DFT results

Compound; Space group; Case; Theory; Remark; Result; measured
Mn6ScGe6; P6/mmm; +1% [1-100] uniaxial strain; PET-OMat-S (machine-learned potential); -; volume 14.3 Å³/atom; unstrained Mn6ScGe6 (P6/mmm): volume = 14.33 Å³/atom (diffraction)
GeSnO4; F-43m; -; DFT-r2SCAN; -; bulk modulus 103 GPa; -
VSeTe; R3m; -; DFT-PBE; doubtful: it includes the strain energy of another functional's geometry; formation energy -0.47 eV/atom; -
WHfO4; Pc; (001) biaxial strain, ε = -0.5%; DFT-PBE; -; "density of states within about 0.4 eV of the Fermi level 0.363 states/eV per atom; energy relative to the unstrained cell 0.682 meV/atom; mean in-plane stress, positive in tension -1.724 GPa"; -
Mo2NbVO10; P4mm; -; DFT-PBEsol; -; calculated band gap 0.00 eV; -
Co3Fe; Pmm2; (010) biaxial strain, ε = -1%; DFT-PBE; -; magnetic moment 1.85 μB/atom; -
CuNiRh2; Cm; -; PET-OMat-S (machine-learned potential); -; volume 12.8 Å³/atom; -
BaCaTi2O6; Pmm2; +3% uniaxial strain along [010]; DFT-PBE; -; volume 12.9 Å³/atom; -
Mg2EuSb2; P-3m1; -; WC; doubtful; "density of states within about 0.2 eV of the Fermi level 0.339 states/eV per atom; spin polarisation near the Fermi level 89.35 %"; -
GaAl3N4; P-43m; at 16 GPa; DFT (LDA); -; "lowest optical phonon at the zone centre (negative if imaginary) 248.4 cm⁻¹; mean electronic relative permittivity 4.660; long-wavelength refractive index (mean over directions) 2.159; birefringence (extraordinary less ordinary index) 0.000"; -
AlYO3; R-3c; (0001) biaxial strain, ε = +0.5%; HSE06@PBE; -; calculated band gap 7.02 eV; -
PdSe2O5; C2/c; [001]–[010] shear strain: +2.25%; rev-vdW-DF2; -; "mean distance to the nearest neighbour 1.773 Å; shortest distance from Se to its first shell of neighbours 1.715 Å; longest distance from Se to its first shell of neighbours 1.825 Å"; -
AlSc3N4; R-3m; -; PET-OMat-S (machine-learned potential); -; elastic constant C44 129.9 GPa; -
MgLuIn3Tl3; P-4m2; -; DFT-PBE; -; density of states within about 0.2 eV of the Fermi level 0.502 states/eV per atom; -
Cd6S3Se2Te; Cm; -; DFT-PBEsol; -; volume 27.4 Å³/atom; -
ZnRe2; I4/mmm; constrained to the Re2Al lattice; PET-OMAD-S (machine-learned potential); -; lowest optical phonon at the zone centre (negative if imaginary) 175.4 cm⁻¹; -
Ruddlesden-Popper ZrBa2O4; I4/mmm; -3% [110] uniaxial strain; DFT-PBE; -; calculated smallest direct gap 3.324 eV; -
SnSSe; Imma; -; DFT-HSE06; -; calculated band gap 1.09 eV; SnSSe (alloy, P-3m1): band gap = 1.59 eV (nanostructure, diffuse reflectance)
GaIn5Te6; -; 2D sheet; r2SCAN+rVV10; -; ionization potential 5.64 eV; -
TiSi3O8; C2; -; MACE-MPA-0 (machine-learned potential); -; volume 16.7 Å³/atom; -
CdSn5O6; Cm; -; MACE-MPA-0+D3(BJ) (machine-learned potential); -; volume 18.0 Å³/atom; -
SnGeSe2; -; 2D sheet, in-plane strain: +4%, biaxial; rev-vdW-DF2; -; calculated smallest direct gap 1.470 eV; -
CsCl-type TlI; Pm-3m; -; DFT-r2SCAN; -; electron effective mass 0.31 m_e; -
Ir2GdKS6; P4/mmm; pressurized to 2 GPa; DFT-PBE; -; calculated band gap 0.00 eV; -